crystal  space group  case  theory  remark  result  experimental value
Bi4 S3 Te3  Immm, No. 71  -  revPBE+D3(BJ)  -  density of states within about 0.2 eV of the Fermi level 0.628 states/eV per atom  -
ZrW2MoN4  P2/m  +1.6% uniaxial strain along [100]  SevenNet-0 (machine-learned potential)  -  volume 10.7 Å³ per atom  -
Ge1 Nb1 Sb1  P4/nmm, No. 129  -1.5% [110] uniaxial strain  PBEsol  -  volume 18.5 Å³ per atom  -
Pb2STe  Pmm2  +3% biaxial strain in the (100) plane  r2SCAN  -  volume 33.2 Å³ per atom  -
Ge1 Mn3  Pm-3m, No. 221  at the lattice parameters of Ni<sub>3</sub>Ge  RPBE  -  calculated band gap 0.00 eV  unstrained Ge1 Mn3 (phase not stated): band gap 0 eV (a metal, no gap)
zinc-blende ZnS  F-43m  +1.6% uniaxial strain along [001]  PBE0@PBE  -  calculated smallest direct gap 3.852 eV  unstrained ZnS (sphalerite, F-43m): band gap 3.67 eV
spinel MgRh<sub>2</sub>O<sub>4</sub>  -  -  PBEsol  -  lattice constant a 8.524 Å; density 6.309 g/cm³; mean distance to the nearest neighbour 2.016 Å  a = 8.5 Å (spinel, polycrystal)
RuCuAl4  P4/mmm  +0.75% biaxial strain in the (110) plane  SCAN  -  density of states within about 0.2 eV of the Fermi level 0.330 states/eV per atom  -
4H-SiC  P63mc  started as P63mc (form 1)  PBEsol  doubtful: it includes the strain energy of another functional's geometry  energy relative to the R3m structure -0.42 meV/atom  -
SnZnSe2  -  sheet, on the lattice of SnZnS2  PBEsol  doubtful  ionization potential 4.60 eV  -
hexagonal HfB<sub>2</sub>  -  +0.8% biaxial strain parallel to (0001)  MACE-MPA-0 (machine-learned potential)  -  energy relative to the unstrained cell 2.149 meV/atom; mean in-plane stress, positive in tension 4.302 GPa  -
TaMoS4  -  sheet, +1% uniaxial strain in its plane, at right angles to a shortest lattice vector, other dimensions held  PBEsol  -  density of states within about 0.2 eV of the Fermi level 0.438 states/eV per atom; energy relative to the unstrained cell 0.963 meV/atom; uniaxial stress, positive in tension 1.212 N/m  -
C2 Si1 Zr1  R3m, No. 160  -  WC  -  calculated smallest direct gap 0.969 eV  -
Bi1 I1 O2 Sr1  Cmcm, No. 63  -  PBEsol  -  volume 22.5 Å³ per atom  volume 22.80 Å³/atom (diffraction)
C7 Nb1 Si6  R3m, No. 160  +1% biaxial strain parallel to (0001)  r2SCAN  -  lattice constant a 3.145 Å; lattice constant c 54.34 Å; density 3.699 g/cm³; mean distance to the nearest neighbour 1.908 Å; shortest distance from Si to its first shell of neighbours 1.883 Å; longest distance from Si to its first shell of neighbours 1.915 Å  -
Al3 Cu3 Pt2  P-6m2, No. 187  -  PBEsol  -  density of states within about 0.2 eV of the Fermi level 0.439 states/eV per atom  -
Pd2Se3S  P21  -0.75% biaxial strain in the (001) plane  rev-vdW-DF2  doubtful  density of states within about 0.4 eV of the Fermi level 0.222 states/eV per atom; energy relative to the unstrained cell 0.918 meV/atom  -
Al1 B1 N2  R3m, No. 160  -  HSE06@PBE  -  calculated band gap 4.54 eV  -
gray tin (Sn)  -  P = 3 GPa  CHGNet 0.3.0 (machine-learned potential)  -  elastic constant C11 69.75 GPa; elastic constant C12 79.76 GPa; elastic constant C44 -10.42 GPa  Sn (Fd-3m) at ambient pressure: C11 69 GPa (semiconducting form), C12 29.3 GPa (semiconducting form); Sn (gray tin (α), Fd-3m) at ambient pressure: C44 36 GPa (single crystal)
zinc-blende GaBi  -  +0.8% [001] uniaxial strain  r2SCAN  -  volume 32.2 Å³ per atom  -
Li2 Nb1 O6 Ta1  R-3, No. 148  +1% [1-100] uniaxial strain  PBEsol  -  mean transverse strain -0.217 %  -
Mo1 S4 W1  -  2D form, biaxially strained in plane by +0.75%  HSEsol  -  electron affinity 3.99 eV  -
Al1 B3 N4  Imm2, No. 44  P = 3 GPa  rev-vdW-DF2  -  volume 9.3 Å³ per atom  -
K1 La1 O6 Sn2  P4/mmm, No. 123  -  HSE06@PBE  -  calculated band gap 2.71 eV  -